Computed values

Crystal & Space group & System & Theory & Remark & Result & observed \\
\hline
wurtzite ZnTe & - & (11-20) slab, 10.7 Å film & GGA-PBEsol & - & surface energy 0.30 J/m2 & ZnTe (F-43m): surface energy 0.56 J/m² ((110) face, fracture energy, fracture experiments) \\
rhombohedral ordered Sn0.25Si0.25Ge0.5 & R3m, No. 160 & (11-20) slab, 6.3 Å film, hydrogen-capped & GGA-PBE & - & ionization potential 4.74 eV & - \\
orthorhombic CoCuGeSi & Pmc2_1, No. 26 & (010) slab, 17.2 Å film & GGA-PBEsol & - & surface energy 1.72 J/m2 & - \\
hexagonal NbMoN2 & P-6m2, No. 187 & W_Nb, 1 in 8 & GGA-PBE & - & density of states within about 0.4 eV of the Fermi level 0.432 states/eV per atom & - \\
GeSe & - & two-dimensional crystal & revPBE & - & ionization potential 4.42 eV & - \\
rhombohedral ordered Si2.5Ge0.5N4 & R-3m, No. 166 & - & GGA-PBE & - & volume 8.7 Å³/atom & - \\
orthorhombic PbCl2 & - & (010) slab, 6.7 Å film & r²SCAN & - & surface energy 0.21 J/m2 & - \\
monoclinic ordered ThSe1.5S1.5 & Pm, No. 6 & - & DFT-LDA & - & electron effective mass 0.51 m_e & - \\
zinc-blende HgSe & F-43m, No. 216 & (110) slab, 4.4 Å film & HSE & - & electron affinity 4.03 eV & - \\
tetragonal CuPt & P4/mmm, No. 123 & - & GGA-PBEsol & - & density 16.18 g/cm³; mean distance to the nearest neighbour 2.626 Å; mean distance from Cu to its 12 nearest neighbours 2.661 Å; mean distance from Pt to its 12 nearest neighbours 2.661 Å & CuPt (rhombohedral mineral, R-3m): density 15.63 g/cm³ (calculated from X-ray cell) \\
SnPb2Mg3Se6 & C2/m & - & r²SCAN & - & formation energy -0.97 eV/atom & - \\
trigonal TaMo3N4 & P-3m1, No. 164 & (10-10) slab, 12.3 Å film & r²SCAN & - & work function 4.66 eV & - \\
monoclinic GeSiN2O & Cc, No. 9 & H_O, 1 in 6 & GGA-PBEsol & doubtful & substitution energy 5.03 eV & - \\
tetragonal TiVZn6 & P4/mmm, No. 123 & - & GGA-PBE & - & lattice constant a 3.866 Å; lattice constant c 7.738 Å; density 7.051 g/cm³; mean distance to the nearest neighbour 2.711 Å; mean distance from Ti to its 12 nearest neighbours 2.756 Å & - \\
monoclinic HfZr2Se5Te & Cm, No. 8 & two-dimensional crystal, 2 layers & PBE+rVV10L & doubtful & work function 5.10 eV & - \\
trigonal CdAl2HfO6 & P-3m1, No. 164 & (11-20) slab, 3.4 Å film & GGA-PBE & - & ionization potential 6.49 eV & - \\
rhombohedral In2Te3 & R-3m, No. 166 & two-dimensional crystal, 2 layers & GGA-PBEsol & - & density of states within about 0.2 eV of the Fermi level 0.351 states/eV per atom & - \\
chalcopyrite CuInSe2 & - & (110) slab, 8.3 Å film & HSE & - & calculated smallest direct gap 1.493 eV & bulk CuInSe2 (I-42d): band gap 1.05 eV (optical absorption) \\
AgInTe2 & I-42d & (110) surface, 4.5 Å film & HSE06@PBE & - & calculated smallest direct gap 2.370 eV & bulk AgInTe2 (I-42d): smallest direct gap 1.12 eV (300 K, absorption) \\
monoclinic NbWS4 & Cm, No. 8 & two-dimensional crystal, 1 layer & optB88-vdW & - & cleavage energy 0.48 J/m2 & - \\
Ca2Ge & Pnma & (010) surface, 7.2 Å film & HSE & - & ionization potential 3.37 eV & - \\
rhombohedral Ca3MgTe8 & R-3, No. 148 & - & SevenNet-0 (machine-learned potential) & - & volume 34.6 Å³/atom & - \\
Ge3Si3N8 & R3 & neutral Ge interstitial, 28-atom cell & GGA-PBEsol & - & largest shift of a host atom 1.343 Å & - \\
rhombohedral ordered In0.5Ga0.5P & R-3m, No. 166 & (11-20) slab, 7.5 Å film & GGA-PBEsol & - & mean distance to the nearest neighbour 2.454 Å; distance between the film's outermost nuclei 5.797 Å; shortest distance between two atoms 2.398 Å & - \\